DFT results

Hg2STe (P3m1), +1% biaxial strain in the (0001) plane / vdW-DF / cell volume per atom: 34 Å3/atom
Ni<sub>4</sub>Ag<sub>5</sub>Sn<sub>3</sub> (P3m1, no. 156), at a pressure of 6 GPa / PBEsol / volume change: -4.080 %
hcp Ti / PBEsol / lattice parameter a: 2.897 Å / unit cell dimension c: 4.577 Å / crystal density: 4.779 g/cm³ / mean NN distance: 2.835 Å / shortest bond length from Ti to its first coordination sphere: 2.835 Å / longest Ti bond length in the first coordination shell: 2.897 Å; vs measured: a = 2.951, c = 4.684 Å (α), density = 4.5 g/cm³ (wire)
ZnGeO<sub>3</sub> (R-3, no. 148), at the lattice parameters of ZnSnO<sub>3</sub> / PBE / softest optical mode frequency at q = 0 (negative if unstable): 37.83 cm⁻¹
ordered Sn<sub>0.5</sub>Si<sub>0.25</sub>Ge<sub>0.25</sub>O<sub>2</sub> (Immm, no. 71), (001)-plane biaxial strain: +2% / MACE-MPA-0 (machine-learned potential) / cell volume per atom: 11 Å3/atom
tetragonal KNbO<sub>3</sub>, (001)-plane biaxial strain: +0.75% / LDA (remark: without LO-TO splitting) / ω<sub>max</sub>(Γ): 552 cm⁻¹; vs measured: unstrained KNbO3 (orthorhombic perovskite, Amm2): highest zone-centre phonon = 602 cm⁻¹ (ceramic, 300 K, Raman scattering)
Cu2InScO4 (P-31m), +3% uniaxial strain along [0001] / PBE / cell volume per atom: 14 Å3/atom
Zr<sub>3</sub>SiO<sub>8</sub> (Immm, no. 71) / HSE06@PBE / calculated bandgap: 4.4 eV
Ti<sub>2</sub>VSnSe<sub>8</sub> (P-3m1, no. 164) / LDA / magnetic moment per atom: 0.1 μ_B/atom
TaW<sub>2</sub>Cr<sub>2</sub> (I4/mmm, no. 139) / PBE+SOC / DOS within ~0.2 eV of E<sub>F</sub>: 0.451 states/eV per atom
W2IrNi (Pmm2) / MACE-MPA-0 (machine-learned potential) (remark: without LO-TO splitting) / ω<sub>max</sub>(Γ): 181 cm⁻¹
Pb<sub>3</sub>S<sub>2</sub>Se (I4/mmm, no. 139), (001)-plane biaxial strain: +0.5% / revPBE / calculated bandgap: 0.4 eV
V<sub>2</sub>CoNiSi<sub>2</sub> (R3m, no. 160) / PBE / DOS within ~0.2 eV of E<sub>F</sub>: 0.961 states/eV per atom / spin polarization around the Fermi energy: 50.20 % / highest spin moment of any atom: 0.406 Bohr magnetons
Pb<sub>2</sub>HgCl<sub>6</sub> (I4/mmm, no. 139) / HSE06 / calculated bandgap: 1.7 eV
Ga<sub>3</sub>PAsSb (Cm, no. 8) / PBE / cell volume per atom: 25 Å3/atom
CsKSnCl<sub>6</sub> (F-43m, no. 216) / MACE-MPA-0 (machine-learned potential) / cell volume per atom: 32 Å3/atom
Mg<sub>3</sub>Pd<sub>3</sub>As<sub>4</sub> (P-43m, no. 215), at the lattice parameters of Mg<sub>3</sub>Cu<sub>3</sub>As<sub>4</sub> / AM05 / DOS within ~0.2 eV of E<sub>F</sub>: 0.494 states/eV per atom
KFeF3 (P4/mmm), at 1.5 GPa / PBEsol / DOS within ~0.4 eV of E<sub>F</sub>: 0.659 states/eV per atom / highest spin moment of any atom: 3.606 Bohr magnetons; vs measured: KFeF3 (perovskite, Pm-3m) at ambient pressure: ordered moment = 4.4 μB (for Fe, neutron diffraction)
HgTiCO (P3m1) / MACE-MPA-0 (machine-learned potential) / cell volume per atom: 15 Å3/atom
ordered Mg<sub>0.5</sub>Zn<sub>0.5</sub> (P6<sub>3</sub>/mmc, no. 194) / LDA / DOS within ~0.4 eV of E<sub>F</sub>: 0.314 states/eV per atom
ordered Hf<sub>0.25</sub>Zr<sub>0.75</sub>O<sub>2</sub> (C2/m, no. 12) / PBEsol / crystal density: 6.366 g/cm³ / mean NN distance: 2.090 Å / lattice parameter a: 9.682 Å / cell length b: 6.458 Å / unit cell dimension c: 4.841 Å / conventional unit cell angle β: 90.07 deg
Ge2ZrSiO6 (P4/mmm), on the lattice of Ge2ZrTiO6 / r2SCAN / electron band mass: 0.27 mₑ
Ti<sub>2</sub>FeSeS<sub>2</sub> (C2, no. 5) / PBE (remark: doubtful: it includes the strain energy of another functional's geometry) / ΔE<sub>f</sub>: -0.9 eV per atom
In<sub>4</sub>O<sub>4</sub>SeS (P-6m2, no. 187), (0001)-plane biaxial strain: -1% / SevenNet-0 (machine-learned potential) / strain energy E<sub>s</sub>: 1.662 meV per atom / half-trace of the in-plane stress tensor (compression negative): -1.696 GPa